* Cd3ZnSe4 (space group Pm, monoclinic), at 2 GPa: DFT (PBEsol) cell volume per atom 25.8 Å³ per atom
* Nb2S5 (space group I4/mmm, tetragonal): GFN1-xTB (tight binding) cell volume per atom 32.5 Å³ per atom
* TiSiO4 (space group P2/c, monoclinic), at 16 GPa: rigid-ion Morse (force field) cell volume per atom 9.5 Å³ per atom
* Ta2TiRuO8 (space group P2/m, monoclinic): DFT (PBE) cell volume per atom 11.5 Å³ per atom
* Cu12Sn3Sb (space group Pmm2), +1.5% biaxial strain in the (001) plane: DFT (PBE) cell volume per atom 14.9 Å³ per atom
* BiGaPAs (space group P3m1, trigonal): DFT (PBEsol) cell volume per atom 27.0 Å³ per atom
* Ga4Se3S (space group R3m, rhombohedral), biaxially strained by -1.6% in the (0001) plane: BLYP+D3(BJ) cell volume per atom 23.3 Å³ per atom
* BiSeS (space group C2/m, monoclinic): optB88-vdW cell volume per atom 26.3 Å³ per atom
* TaOTe (space group Cmmm, orthorhombic): DFT (PBE) cell volume per atom 18.8 Å³ per atom
* rock-salt PbS: r2SCAN meta-GGA cell volume per atom 26.6 Å³ per atom [experiment: volume = 25.86 Å³/atom (120 K, diffraction)]
* TiO2 (space group P3221, trigonal): MACE-MPA-0 (machine-learned potential) cell volume per atom 19.7 Å³ per atom [experiment: TiO2 (P42/mnm): volume = 10.41 Å³/atom (diffraction)]
* CdZn3O4 (space group Cm): DFT (PBEsol) cell volume per atom 12.8 Å³ per atom
* Co2GaAl (space group P4/mmm): DFT (PBE) cell volume per atom 11.8 Å³ per atom
* Rb2TeCl3Br3 (space group R3m, rhombohedral), under uniaxial strain of +1.5% in the [11-20] direction: MACE-MPA-0 (machine-learned potential) cell volume per atom 36.5 Å³ per atom
* SnGeSb4Te8 (space group P1, triclinic): DFT (PBE) cell volume per atom 35.0 Å³ per atom
* GeC (space group P-6m2, hexagonal): MACE-MPA-0 (machine-learned potential) cell volume per atom 11.7 Å³ per atom